{"compound": "C3H6N8", "space_group": "P-1", "system": "at 4 GPa", "method": "DSH", "calculated band gap [eV]": 6.50}
{"compound": "BaNb5O8", "space_group": "P4/m", "system": "-0.75% biaxial strain in the (001) plane", "method": "HSE06", "calculated band gap [eV]": 0.00}
{"compound": "ScAgSe2", "space_group": "C2/m", "method": "GW (G₀W₀@r2SCAN)", "calculated band gap [eV]": 2.37}
{"compound": "L11 PtCu", "space_group": "R-3m, rhombohedral", "method": "rMGGAC", "calculated band gap [eV]": 0.00}
{"compound": "Cr2Te", "space_group": "Cmcm", "method": "GGA-PBEsol", "remark": "doubtful", "calculated band gap [eV]": 0.00}
{"compound": "C₁₆H₂₂Br₆F₂N₂Si", "space_group": "P-1, triclinic", "method": "r2SCAN+rVV10", "calculated band gap [eV]": 2.78}
{"compound": "Sc₂Ti₆N", "space_group": "Fm-3m, cubic", "system": "+1.5% axial strain in the [001] direction", "method": "GGA-PBEsol", "calculated band gap [eV]": 0.00}
{"compound": "ScCsSe₂O₈", "space_group": "P-3m1, trigonal", "system": "using the ScTlSe₂O₈ cell parameters", "method": "GGA-PBEsol", "calculated band gap [eV]": 3.66}
{"compound": "GaMnIr₂", "space_group": "P4/mmm, tetragonal", "method": "PBEsol+SOC", "calculated band gap [eV]": 0.00}
{"compound": "Cs₂InF₅", "space_group": "P4/mmm, tetragonal", "system": "biaxially strained by +1.5% in the (001) plane, cell otherwise fixed", "method": "HSE06", "calculated band gap [eV]": 6.99}
{"compound": "BaPbHfNbO6", "space_group": "I-4m2", "method": "vdW-DF-cx", "calculated band gap [eV]": 0.00}
{"compound": "Mg₄CuGa", "space_group": "I422, tetragonal", "system": "ε_biax = +2.4% in the (110) plane", "method": "WC", "calculated band gap [eV]": 0.00}
{"compound": "tetragonal rutile vanadium dioxide", "system": "-1.5% axial strain in the [110] direction", "method": "r2SCAN+SOC", "calculated band gap [eV]": 0.00, "experiment": "unstrained VO2 (monoclinic): band gap 0.7 eV (semiconducting phase below 67 C)"}
{"compound": "Co₅Ni", "space_group": "Cmmm, orthorhombic", "system": "+1.6% axial strain in the [100] direction", "method": "r2SCAN+rVV10", "calculated band gap [eV]": 0.00}
{"compound": "cubic Ba₂BiTaO₆", "space_group": "Fm-3m, cubic", "method": "HSE06", "calculated band gap [eV]": 3.69, "experiment": "Ba2BiTaO6 (R-3): band gap 3.2 eV (film, 40 nm, optical absorption)"}
{"compound": "Mg₃HgSe₄", "space_group": "Pmm2, orthorhombic", "system": "using the Cd₃HgSe₄ cell parameters", "method": "HSE06", "calculated band gap [eV]": 2.05}